1. hexagonal CsY2TlTe4 [P-6m2]: DFT-LDA (remark: without LO-TO splitting) top optical phonon 196 cm-1
2. Y3LuCo4C4 [I-42m]: BEEF-vdW volume 15.0 Å³/atom
3. monoclinic Ti3S3Se2Te [Cm]: optB88-vdW calculated band gap 0.00 eV
4. Al3NP2 [Imm2]: DFT (PBEsol) (remark: doubtful: the gap is so narrow that the bands may be inverted) mean electron mass 0.34 m_e
5. tetragonal Y3Ru2In [P4/mmm], under biaxial strain of +2% in the (110) plane, other dimensions fixed: SevenNet-l3i5 (machine-learned potential) lowest optical phonon at the zone centre (negative if imaginary) 41.15 cm⁻¹
6. tetragonal Ti2AuAg3 [P4mm]: r2SCAN+rVV10 energy of formation -0.10 eV/atom
7. C11b Ti2Pd, -0.75% uniaxial deformation along [100]: r2SCAN meta-GGA lattice constant c 9.970 Å, density 7.041 g/cm³, mean distance to the nearest neighbour 2.731 Å, shortest distance from Pd to its first shell of neighbours 2.731 Å, longest distance from Pd to its first shell of neighbours 2.731 Å, mean transverse strain 0.272 %; vs experimental value: unstrained Ti2Pd (I4/mmm): a = 3.09, c = 10.054 Å (X-ray powder diffraction)
8. orthorhombic V6Mo3MnCr2 [Cmmm]: vdW-DF2 density of states within about 0.4 eV of the Fermi level 0.891 states/eV per atom, energy of mixing from V2MoCr and V2MoMn in the P4/mmm structure -5.074 meV/atom
9. rhombohedral Ag8TeF6 [R-3]: r2SCAN meta-GGA density of states within about 0.4 eV of the Fermi level 0.156 states/eV per atom
10. monoclinic GaAl3As3Sb [Cm]: PBEsol+D3 hole mass (harmonic mean over directions) 0.178 m_e
11. orthorhombic B2NAs [Pmn21]: HSE06 hybrid DFT energy of formation 0.03 eV/atom
12. Ba2Sr4Ni2SO7 [P-1]: DFT (PBEsol) net moment 0.25 μB/atom
13. BaSrAuBi [F-43m]: DFT (PBEsol) calculated band gap 0.37 eV
14. orthorhombic LaScN2 [Cmmm]: HSE06 hybrid DFT calculated smallest direct gap 0.299 eV
15. In3AlAs2SbP [Cm]: DFT (PBEsol) volume 27.5 Å³/atom
16. orthorhombic PbMg2S2Se [Cmc21]: DFT-LDA (remark: doubtful: it includes the strain energy of another functional's geometry) energy of formation -1.07 eV/atom
17. MgCdS2 [R3m], +1% uniaxial strain along [0001]: DFT-LDA energy relative to the unstrained cell 0.439 meV/atom, uniaxial stress, positive in tension 0.726 GPa
18. cubic Ba2TiSnO6 [Fm-3m]: HSE06 hybrid DFT calculated smallest direct gap 4.611 eV
19. Al3P2As [Imm2], +1.5% biaxial strain in the (100) plane, other dimensions held: r2SCAN meta-GGA calculated band gap 1.76 eV
20. tetragonal Rb2MoCl4Br2 [I4/mmm], keeping the Cs2MoCl4Br2 lattice: HISS largest spin moment on one atom 1.558 μB
21. rhombohedral NaMg4As3 [R-3m]: HSE06 hybrid DFT calculated band gap 1.58 eV
22. BeZnSi2Sb2P2 [C2]: DFT (PBEsol) density 4.252 g/cm³, mean distance to the nearest neighbour 2.311 Å, lattice constant a 7.811 Å, lattice constant b 11.09 Å, lattice constant c 5.513 Å, β of the conventional cell 134.5 °
23. Li2PbGeS4 [I-42m]: DFT (PBEsol) (remark: without LO-TO splitting) top optical phonon 391 cm-1
24. monoclinic SnTaNbO6 [Cm], +0.5% equibiaxial strain in (001): SevenNet-l3i5 (machine-learned potential) volume 15.1 Å³/atom
25. tetragonal Fe3GaAl2 [P4/mmm], -2.4% equibiaxial strain in (001): HSE06 hybrid DFT net moment 1.26 μB/atom
26. orthorhombic BaAlIn2Ge [Imm2]: r2SCAN meta-GGA density of states within about 0.2 eV of the Fermi level 0.290 states/eV per atom, Drude plasma energy (mean over directions) 4.160 eV, resistivity times mean free path, ρλ (mean over directions) 25.10 10⁻¹⁶ Ω m²
27. orthorhombic MgZnSi2O6 [I222]: SevenNet-0 (machine-learned potential) transverse speed of sound in a polycrystal 3.376 km/s, elastic Debye temperature 466.2 K
28. trigonal In2CF2 [P-3m1]: DFT (PBEsol) (remark: without LO-TO splitting) top optical phonon 455 cm-1
29. monoclinic Mg5CdSe6 [Cm]: DFT (PBEsol) volume 26.5 Å³/atom
30. triclinic MgGa2Se2STe [P1]: r2SCAN+D3(BJ)-ATM (remark: doubtful: it includes the strain energy of another functional's geometry) energy of formation -0.88 eV/atom
31. Ba2Nb2O7 [C2/m]: DFT (PBEsol) static permittivity 8.5
32. orthorhombic AgTaWMo [Cmm2]: r2SCAN+SOC energy of formation 0.27 eV/atom